Sr2Fe2O5 [P4/mmm]; r²SCAN+U; ρ_calc: 5.20 g/cm^3
Cu2Hg3S2Cl6 [P-1]; r²SCAN+rVV10; largest atomic magnetic moment: 0.57 Bohr magnetons; magnetisation μ0M: 0.00 T; lowest energy among non-FM spin configurations, referenced to FM: -1 meV per magnetic atom
Ga5Ag8Mg3 [No. 139], spin polarisation off; r2SCAN; ΔHf: -0.1 eV per atom
ZnCoAs [No. 129]; r2SCAN; mean atomic volume: 14 Å^3/atom
Be8O2N3F3 [No. 164]; r²SCAN+rVV10; calculated lowest direct bandgap: 6.09 eV
RbBF4 [No. 82]; r2SCAN; ρ_calc: 3.23 g/cm^3; cohesive energy per atom: 4.97 eV per atom
V4LiOF7 [No. 99], transition: Néel; r²SCAN+U fit to orders, Monte Carlo; T_N (fit to magnetic configurations): 335 K
Sn2BO3Br [No. 165]; PBE; calculated energy gap: 2.6 eV
ErS2 [P21/c], gap: HSE06, wavelength: 589, thickness: 500; PBE with independent particles and HSE06's gap; high-frequency dielectric constant ε∞ in the independent-particle approximation: 9.15
CuP2O6 [No. 15]; r2SCAN; mean atomic volume: 12 Å^3/atom
Li3P [No. 225]; LAK; ρ_calc: 1.64 g/cm^3; vs experiment: Li3P (Na3As type, P63/mmc): density = 1.43 g/cm³ (298 K)
LiBO2 [C222]; r2SCAN; mean atomic volume: 7 Å^3/atom; vs experiment: LiBO2 (P21/c): volume = 9.26 Å³/atom (diffraction)